| compound | symmetry | case | functional | remark | cell volume per atom [Å3/atom] | expt. |
|---|---|---|---|---|---|---|
| CoCu | P63/mmc | - | r²SCAN | - | 11.3 | - |
| MgAl2S4 | R-3m, #166 | - | rVV10 | - | 21.0 | MgAl2S4 (Pnma): volume = 19.10 Å³/atom (diffraction) |
| Ba2OsBiO6 | R-3 | +0.75% uniaxial strain along [1-100] | GGA-PBEsol | not the ground state | 15.1 | - |
| Ba4ZnCd | Cmmm | - | vdW-DF3-opt1 | - | 41.8 | - |
| ScW5 | Cmmm, #65 | - | GGA-PBEsol | - | 16.1 | - |
| V2S | P4/nmm | - | r2SCAN+D3(BJ) | - | 13.8 | - |
| CdSc2SiN4 | I-42m, #121 | at 10 GPa | PET-MAD-S 1.6 (machine-learned potential) | - | 12.4 | - |
| TiMoS3Se | P3m1, #156 | - | GFN1-xTB (tight binding) | doubtful: it relaxed to a cell whose proportions differ from the given one's by over 8% | 18.1 | - |
| Mg3AlGaSe6 | R3m | +1.5% uniaxial strain along [1-100] | rVV10 | - | 25.5 | - |
| TeP2O6F2 | P-3, #147 | +0.5% biaxial strain in the (0001) plane | rVV10 | - | 14.6 | - |
| Cd3HgSSe3 | Pm | - | r2SCAN+rVV10 | - | 27.8 | - |
| InGa3AlSb5 | R3m, #160 | -1% biaxial strain in the (0001) plane | r²SCAN | - | 29.8 | - |
| VPd7 | I4/mmm | +1% uniaxial strain along [110] | PET-OMAD-S (machine-learned potential) | - | 14.3 | - |
| Ti2MoC | C2/m, #12 | - | HISS | - | 12.9 | - |
| GaAlS2Se | Cm | +1% biaxial strain in the (100) plane | PET-OMAD-S (machine-learned potential) | - | 22.8 | - |
| GaPV2O8 | C2/m, #12 | - | r²SCAN | - | 10.9 | - |
| Sc2HfIn | P4/mmm, #123 | - | HSE | - | 22.9 | - |
| In2GaAlP4 | Pm, #6 | -3% uniaxial strain along [010] | r²SCAN | - | 22.6 | - |
| Ba2Au4ZnGaIn2 | C222, #21 | - | SOGGA | - | 23.5 | - |
| MgZn2O3 | Imm2, #44 | - | SevenNet-l3i5 (machine-learned potential) | - | 12.3 | - |
| Ca2Ga3Ge | Cm | - | LDA | - | 19.9 | - |
| Zr6PtSb2 | P-62m, #189 | +3.6% biaxial strain in the (11-20) plane | r2SCAN+SOC | - | 22.9 | - |
| Mg3HgO4 | R-3m, #166 | - | PBEsol+D3(BJ)+U | - | 10.3 | - |
| In6WO12 | R-3, #148 | -3% biaxial strain in the (0001) plane | PET-OMAD-S+D3(BJ) (machine-learned potential) | - | 11.8 | unstrained In6WO12 (R-3): volume = 12.19 Å³/atom (diffraction) |
| TaWRe2P4 | Fmm2, #42 | - | r²SCAN | - | 14.5 | - |
| YInSe3 | P2_1/m, #11 | - | rev-vdW-DF2 | - | 30.4 | - |
| MgSn2 | R32, #155 | - | vdW-DF-cx | - | 24.9 | - |
| YZrP2 | C2/m | - | PET-MAD-S 1.6 (machine-learned potential) | - | 20.6 | - |
| full-Heusler TaFe2Al | - | - | r²SCAN | - | 12.6 | - |
| YSc2C2 | P-3m1 | - | optPBE-vdW | - | 18.2 | - |
| Ca2AuCuP2 | P-6m2 | - | PET-MAD-S 1.6 (machine-learned potential) | - | 19.7 | - |
| Au3Ag3Sn2 | P-6m2, #187 | - | r2SCAN+rVV10 | - | 18.6 | - |